First-principles data

Task: estimate the TASK result for the Ca4MgTe5 (11-20) surface [R-3m] (4.4 Å film).
Answer: computed direct gap E_g,dir 3.767 eV

Q: What does DFT-HSE06 give for beta-TaNO [P2_1/c]?
A: The computed direct gap E_g,dir is 3.364 eV.
In the lab, it shows a smallest direct gap of 2.67 eV (powder, optical).

Q: What does r2SCAN+SOC give for the Cs2Al2P2S (010) surface [C2/m] (7.9 Å film)?
A: The computed direct gap E_g,dir is 2.131 eV.

Q: What does HISS give for YScCSe [R3m]?
A: The computed direct gap E_g,dir is 1.646 eV and the directionally averaged hole effective mass (harmonic mean) is 0.427 m0.

Task: estimate the HISS result for the ordered Cd0.4Zn0.6S0.4Se0.6 (11-20) surface [R3m] (6.0 Å film).
Answer: computed direct gap E_g,dir 3.169 eV

Task: estimate the DFT-r2SCAN result for the (100) surface of NaLiTe [P4/nmm] (13.4 Å film).
Answer: computed direct gap E_g,dir 2.579 eV

Q: What does DFT-HSE06 give for the CaAlSiH (11-20) surface [P3m1] (6.2 Å film)?
A: The computed direct gap E_g,dir is 1.248 eV.

Task: estimate the HSE06+D3 result for ordered InSe0.75S0.25 [Pm].
Answer: computed direct gap E_g,dir 1.364 eV

Task: estimate the HISS result for the BeCdSe2 (100) surface [Pmn2_1] (7.8 Å film).
Answer: computed direct gap E_g,dir 3.527 eV

Q: What does HSEsol give for MgCd3SSe3 [Cm]?
A: The computed direct gap E_g,dir is 1.883 eV and the directionally averaged hole effective mass (harmonic mean) is 0.379 m0.

Q: What does DFT-r2SCAN give for the ZnSe (010) surface [Pmmn] (18.4 Å film)?
A: The computed direct gap E_g,dir is 2.062 eV.
In the lab, bulk ZnSe (F-43m) shows a band gap of 2.67 eV (300 K, direct).

Q: What does DFT (LDA) give for ordered WSe1.5Te0.5 [P2/m]?
A: The computed direct gap E_g,dir is 1.069 eV.

Q: What does MS0 give for the LiAgSO4 (100) surface [I-4] (12.7 Å film)?
A: The computed direct gap E_g,dir is 3.209 eV.

Task: estimate the r2SCAN+D3(BJ)-ATM result for the Ca2V2O7 (110) surface [C2/m] (5.6 Å film).
Answer: computed direct gap E_g,dir 3.602 eV
Measurements on bulk Ca2V2O7 (P-1) find a band gap of 2.67 eV (powder, UV-visible absorption edge).

Task: estimate the HISS result for Cd2HgS2Te [Imm2].
Answer: computed direct gap E_g,dir 1.222 eV

Q: What does DFT-HSE06 give for In2Ga3P4As [Imm2]?
A: The computed direct gap E_g,dir is 1.772 eV.

Task: estimate the DFT-HSE06 result for the ordered In0.25Ga0.75P0.25As0.75 (010) surface [P1] (6.0 Å film).
Answer: computed direct gap E_g,dir 1.217 eV

Q: What does DFT (LDA) give for a sheet of AgGaP2S6 [C2] (1 layer)?
A: The computed direct gap E_g,dir is 1.465 eV.

Task: estimate the DFT (LDA) result for the (100) surface of CoPSe [Pca21] (11.0 Å film) (remark: doubtful: the gap is so narrow that the bands may be crossed or inverted).
Answer: computed direct gap E_g,dir 0.211 eV

Q: What does HSE12s give for the ordered Rb0.4Na0.6Br (010) surface [C2/m] (4.5 Å film)?
A: The computed direct gap E_g,dir is 5.267 eV.

Q: What does HSE06@PBE give for the (11-20) surface of wurtzite AlP [P63mc] (11.6 Å film)?
A: The computed direct gap E_g,dir is 2.642 eV.
Experimentally, bulk AlP (phase not stated) has a smallest direct gap of 3.62 eV (77 K).

Task: estimate the optPBE-vdW result for GeSi2 [I41/amd].
Answer: computed direct gap E_g,dir 0.572 eV

Task: estimate the DFT-HSE06 result for the Tl3ClBr2 (100) surface [Immm] (11.5 Å film).
Answer: computed direct gap E_g,dir 2.863 eV

Q: What does DFT-HSE06 give for SrSnS2 [P2_1/m]?
A: The computed direct gap E_g,dir is 0.753 eV.

Q: What does DFT-HSE06 give for the ordered In0.8Ga0.2P0.8As0.2 (100) surface [I-4m2] (8.2 Å film)?
A: The computed direct gap E_g,dir is 1.828 eV.

Q: What does DFT-HSE06 give for the MgCdZn4O6 (100) surface [C2/m] (13.0 Å film)?
A: The computed direct gap E_g,dir is 2.313 eV.

Task: estimate the DFT-r2SCAN result for the GaAl2As3 (10-10) surface [P6_3mc] (10.4 Å film).
Answer: computed direct gap E_g,dir 1.594 eV

Q: What does DFT-PBEsol give for the Sc2MoO6 (001) surface [P4_2/mnm] (9.3 Å film)?
A: The computed direct gap E_g,dir is 1.836 eV.

Task: estimate the HISS+SOC result for CuSe2Cl [P2_1/c].
Answer: computed direct gap E_g,dir 2.014 eV
When CuSe2Cl (P21/c) is measured, the optical gap is 1.6 eV (single crystal, 298 K, spectral reflectance).

Q: What does optB86b-vdW give for the Mg2ZrO4 (010) surface [C2/m] (8.3 Å film)?
A: The computed direct gap E_g,dir is 1.864 eV.

Task: estimate the DFT-PBEsol result for the AgSbS2 (100) surface [Pnma] (12.3 Å film).
Answer: computed direct gap E_g,dir 0.634 eV
When bulk AgSbS2 (miargyrite, monoclinic, Cc) is measured, the band gap is 1.72 eV (powder, diffuse reflectance spectroscopy).

Task: estimate the HISS result for a sheet of InGaSSe [P3m1] (1 layer).
Answer: computed direct gap E_g,dir 2.660 eV and directionally averaged hole effective mass (harmonic mean) 0.288 m0